DFT results

DFT (r2SCAN) gives the rubidium copper manganese sulfide RbCuMnS2 (#119) a largest atomic moment of 3.97 μB, a magnetisation of 0.00 T and a lead of parallel spins over the best other order of -156 meV per magnetic atom.
r²SCAN+rVV10 fit to orders predicts that Re(PO4)F (#2) (transition: Néel) has a Curie-Weiss temperature by the fit to orders of -104 K, a magnon bandwidth by the fit to orders of 24 meV and a magnon speed by the fit to orders of 8.0 km/s.
DFT (r2SCAN) predicts that tetragonal Nb5Ge3 has a density of 8.50 g/cm³, a cohesive energy of 6.02 eV/atom and a states at Fermi level of 0.45 per eV per atom. When it is measured, the density is 8.55 g/cm³ (W5Si3 type, X-ray density).
r²SCAN+U gives the lithium nickel fluoride LiNiF4 (#14) (remark: the magnetic order is undecided) a net moment of 0.17 μB per atom.
DFT (r2SCAN) gives the yttrium thorium cobalt boride YThCo4B4 (#123) an energy of formation of -0.50 eV per atom.
DFT (r2SCAN) gives Au2InBi (P-6m2) a bulk modulus of 83 GPa.
LAK gives the strontium magnesium phosphide SrMg2P2 (#139) a volume of 22.7 Å³ per atom.
DFT (r2SCAN) gives Ac6Mn4P4O7 (P-4m2) an energy of formation of -2.51 eV per atom.
DFT (r2SCAN) gives Ni4BeH3 (I4mm) a net moment of 0.00 μB per atom.
r²SCAN+D4 gives AsF3 (Pna21) an energy of formation of -2.28 eV per atom.
DFT (PBE) gives the zirconium iridium telluride Zr2Ir7Te (#139) a net moment of 0.00 μB per atom.
r²SCAN+U gives the copper nickel oxide CuNi2O3 (#15) a density of 6.78 g/cm³ and an energy above competing phases of 42 meV/atom.
DFT (r2SCAN) gives the Nd-Hg compound NdHg (#221) a density of 10.34 g/cm³, an energy above competing phases of -39 meV/atom and a states at Fermi level of 1.10 per eV per atom.
DFT (r2SCAN) predicts that B2 ScRu (Pm-3m) has a volume of 16.3 Å³ per atom. As measured, ScRu (Pm-3m) has a volume of 16.43 Å³/atom (diffraction).
DFT (r2SCAN) predicts that the potassium strontium scandium selenide KSr2ScSe4 (#13) has an energy of formation of -2.05 eV per atom.
r²SCAN+U gives the rubidium zinc chromium fluoride Rb2ZnCrF6 (#127) a calculated least direct gap of 1.56 eV.
DFT (r2SCAN) gives lithium sulfide (#189) a volume of 14.3 Å³ per atom. In the lab, Li2S (Fm-3m) shows a volume of 15.62 Å³/atom (diffraction).
r²SCAN+rVV10 gives beta-silver telluride a bulk modulus of 38 GPa. In the lab, it shows a bulk modulus of 66.48 GPa (monoclinic beta-Ag2Te, powder, 300 K, high-pressure XRD).
r²SCAN+rVV10 gives lead hydroxychloride (#186) an energy of formation of -1.28 eV per atom. Measurements on Pb(OH)Cl (laurionite, Pnma) find a formation enthalpy of -110.1 kcal/mol.
DFT (r2SCAN) gives the Gd-Y-Sc-Al compound GdYSc4Al4 (#118) a net moment of 0.00 μB per atom.
DFT (r2SCAN) gives Zr5Sn3Sb (Cmcm) a density of 7.76 g/cm³, an energy above competing phases of -7 meV/atom, a cohesive energy of 5.24 eV/atom and a states at Fermi level of 0.39 per eV per atom.
DFT (r2SCAN) predicts that Ni2(BO3)(CO3) (#13) has a largest atomic moment of 1.53 μB, a magnetisation of 0.41 T, a size of the spin polarisation at Fermi level of 100 % and a lead of parallel spins over the best other order of 9.1 meV per magnetic atom.
r²SCAN+rVV10 gives RhZn (Pm-3m) a net moment of 0.00 μB per atom.
DFT (r2SCAN) gives PaN2 (C2/m) a calculated band gap of 0.45 eV.
r²SCAN+U gives the cesium chromium fluoride CsCr2F6 (#22) a density of 3.52 g/cm³ and an energy above competing phases of 61 meV/atom.
r²SCAN+rVV10 gives strontium hydroxide (#62) a density of 3.55 g/cm³, an energy above competing phases of -55 meV/atom and a cohesive energy of 4.48 eV/atom.
r²SCAN+rVV10 gives CsCuCl3 (C2/c) a density of 3.83 g/cm³, an energy above competing phases of -24 meV/atom and a cohesive energy of 3.25 eV/atom.
r²SCAN+U gives alpha-Sr2VO4 (#139) a largest atomic moment of 0.77 μB and a magnetisation of 0.00 T.
DFT (r2SCAN) predicts that the magnesium copper arsenide MgCuAs (#47) has an energy of formation of -0.35 eV per atom.
rev-vdW-DF2 gives Hg4TeI2 (#5) a net moment of 0.00 μB per atom.
DFT (PBE) predicts that the europium gold antimonide EuAuSb (#194) has a density of 9.60 g/cm³, an energy above competing phases of -61 meV/atom, a cohesive energy of 3.44 eV/atom and a states at Fermi level of 0.22 per eV per atom.
DFT (r2SCAN) gives orthorhombic silver sulphate (#70) a net moment of 0.00 μB per atom.